Simulation summary

| compound | space group | system | lab value | functional | remark | result |
|---|---|---|---|---|---|---|
| Tl2Ga2Se3Te | P3m1 | - | - | MACE-MPA-0+D3(BJ) (machine-learned potential) | - | lowest q = 0 optical phonon frequency ν_opt (minus sign if imaginary) 14.06 1/cm |
| MgSb2O6 | P42/mnm | - | optical gap = 4.05 eV (the middle of three measurements from 3.86 to 4.3 eV, at an unstated temperature) | HSE | - | calculated bandgap energy 3.1 eV |
| PtPd5Ge2Si | Pm | - | - | MACE-MPA-0 (machine-learned potential) | - | enthalpy of formation -0.6 eV per atom |
| H2TiTeO6 | R-3 | - | - | MACE-MPA-0 (machine-learned potential) | - | lowest q = 0 optical phonon frequency ν_opt (minus sign if imaginary) -1340 1/cm |
| Cd2SnGeO6 | R3 | on the lattice of Zn2SnGeO6 | - | GGA-PBEsol | - | calculated bandgap energy 2.2 eV |
| WSSe | Pm | - | WSSe (Janus 2H-type monolayer, P3m1): highest zone-centre phonon = 423 cm⁻¹ (monolayer, 10 K, Raman) | PBE+D3(BJ) | without LO-TO splitting | highest phonon wavenumber at q = 0 (without LO–TO splitting) 419 1/cm |
| alpha-Si3N4 | - | -0.5% biaxial strain in the (0001) plane | Si3N4 (amorphous): electron mass = 0.5 m_e (film, approximate value) | GGA-PBE | - | conduction-band effective mass 0.71 m_e |
| ScAlO3 | R3c | - | - | GGA-PBE | - | enthalpy of formation -3.2 eV per atom |
| ZnBiS | Pnma | - | - | LDA | - | V/N 26 Å³ per atom |
| InTe | - | freestanding sheet | - | GGA-PBEsol | - | electron affinity 3.8 eV |
| Co5Pt2SiGe3 | P-6m2 | at 6 GPa | - | r²SCAN | - | magnetic moment 0.6 μB/atom |
| NaScF4 | P-6 | -1% biaxial strain in the (11-20) plane | - | LDA | doubtful | harmonic mean of the directional hole effective masses 5.650 m_e |
| ordered W0.5Mo0.5S2 | P-6m2 | - | W0.5Mo0.5S2 (alloy, P63/mmc): band gap = 1.4 eV (photoluminescence at ambient conditions) | rev-vdW-DF2 | - | calculated bandgap energy 0.9 eV |
| InGaAl2P4 | P3m1 | P3m1 order with 10% unlike pairs | - | GFN1-xTB (tight binding) | - | total energy minus that of the P3m1 configuration in which 40% of pairs are unlike 27.08 meV per atom |
| K2NiGe2O6 | C2221 | - | - | PBE+U | - | magnetic moment 0.2 μB/atom |
| MgO | P42/mnm | - | - | PET-MAD-S 1.6 (machine-learned potential) | - | elastic constant C44 46.46 GPa |
| In3GaSe3S | P3m1 | -1.6% biaxial strain in the (0001) plane | - | GW (G0W0@PBEsol) | - | calculated bandgap energy 1.4 eV |
| BeBrCl | Ima2 | +1% uniaxial strain along [001] | - | HSE06@PBE | - | calculated direct band gap 7.039 eV |
| Gd2IrSi3 | P6/mmm | - | - | PBE+U | - | enthalpy of formation -0.9 eV per atom |
| CaMnSnO4 | Imma | +3% uniaxial strain along [100], other dimensions held | - | GGA-PBE | - | maximum site-projected spin moment 4.441 μB; strain energy 7.271 meV per atom; longitudinal stress in uniaxial tension (+) or compression (−) 5.716 GPa |
| Fe2Si | P63/mmc | - | - | revPBE | - | magnetic moment 1.1 μB/atom |
| ZnSn2CdO4 | P4mm | - | - | GGA-PBEsol | doubtful: it includes the strain energy of another functional's geometry | enthalpy of formation -1.2 eV per atom |
| Nb2CN | C2/m | - | - | r²SCAN | - | V/N 11 Å³ per atom |
| Si2CO6 | C2 | - | - | HSEsol | - | calculated direct band gap 8.305 eV |